Calculations on MoNSiW (Pmm2) with revPBE yield a DOS within ~0.2 eV of EF of 0.436 states/eV per atom and an average vF of 3.632 10⁵ m/s.

In the lab, unstrained ZnS (4H, P63mc) shows a band gap of 3.85 eV. With HSE06@PBE, we obtain for 4H-zinc(II) sulfide (-4.5% biaxial strain in the (0001) plane) a calculated band gap of 3.16 eV.

Calculations on KNb2O6Y (P4/mmm) with DFT-PBE yield a DOS within ~0.2 eV of EF of 0.310 states/eV per atom.

With DFT-PBEsol, we obtain for In3AlSbAs3 (P3m1) a volume per atom of 28.4 Å³ per atom.

Calculations on TiSnS4 (P3m1) (-2.25% uniaxial strain along [11-20]) with vdW-DF-C09 (remark: doubtful: the gap is so narrow that the bands may be inverted) yield a hole effective mass (harmonic mean over directions) of 0.202 m0.

Calculations on KInOSe (Pmm2) with DFT (LDA) yield a volume per atom of 24.7 Å³ per atom.

Calculations on Ga3Y (Pm-3m) with DFT (LDA) yield a DOS within ~0.2 eV of EF of 0.435 states/eV per atom.

Calculations on InAuO (Cmme) (at 6 GPa) with DFT-PBE yield a largest In–ligand distance in the first coordination shell of 2.297 Å and a relative volume change of -13.34 %.

Calculations on MgS2SeZn2 (P3m1) (+3% biaxial strain in the (0001) plane) with DFT-PBE yield a volume per atom of 23.2 Å³ per atom.

With DFT-PBEsol, we obtain for Br3Ca2Cl (Pm) (-1.2% uniaxial strain along [001]) a CBM effective mass of 0.72 m0.

Calculations on Si3Sn2 (R-3m) with DFT-PBEsol yield a lowest optical-branch frequency at the BZ center (negative for an imaginary mode) of 32.68 cm^-1.

Calculations on Cs2AuSbCl6 (P4/mmm) (at 1 GPa) with optB88-vdW yield a calculated band gap of 0.00 eV.

As measured, unstrained VBO3 (R-3c) has a saturation moment per atom of 0.362 μB (single crystal, static magnetisation). Calculations on calcite-type vanadium(III) borate (R-3c) (+1% biaxial strain in the (0001) plane, other dimensions held) with DFT-PBEsol yield a net magnetization of 0.40 Bohr magnetons per atom.

Experiment gives unstrained AlAs (F-43m) a smallest direct gap of 3.13 eV (Γ point). With GW (G0W0 from PBE), we obtain for zinc-blende aluminium arsenide (F-43m) (+0.75% uniaxial strain along [111]) a calculated direct band gap of 2.884 eV.

With DFT-PBE, we obtain for K3SbTe4 (R3c) (-1.6% uniaxial strain along [11-20]) a CBM effective mass of 0.46 m0.

Calculations on O4SiSn (C2) with LAK yield a CBM effective mass of 0.58 m0.

With DFT-PBE, we obtain for Ba2O9SrTi3 (Cmmm) (at 8 GPa) (remark: doubtful) a hole effective mass (harmonic mean over directions) of 1.158 m0.

Calculations on FFe4O5Rb (C2/m) with PBE+U yield a max. atomic spin moment ms of 4.150 μB.

Calculations on Co7Fe (P4/mmm) (-1.5% uniaxial strain along [100], other dimensions held) with vdW-DF-C09 yield a net magnetization of 1.68 Bohr magnetons per atom.

As measured, unstrained Ag3In (Pm-3m) has a volume of 17.79 Å³/atom (diffraction). With PET-OMAD-S (machine-learned potential), we obtain for alpha′-Ag3In (+1.6% biaxial strain in the (111) plane) a volume per atom of 18.0 Å³ per atom.

Calculations on Cd6ZnSTe6 (Cm) (-0.5% biaxial strain in the (100) plane) with DFT-PBEsol yield a length of lattice vector a of 14.91 Å, a b-axis length of 4.456 Å, a cell length c of 13.36 Å, a mass density of 5.779 g/cm3, an average nearest-neighbor distance ⟨dNN⟩ of 2.675 Å and a smallest first-neighbour distance of cadmium of 2.532 Å.

Calculations on AlAsGa3P3 (R3m) with DFT (r2SCAN) yield a hole effective mass (harmonic mean over directions) of 0.237 m0.

Calculations on CdO2Pb (P4mm) with PBE+D3(BJ) (remark: doubtful) yield a CBM effective mass of 0.69 m0.

With SevenNet-0 (machine-learned potential), we obtain for BaFeO5Y2 (Immm) a K0 of 109 GPa.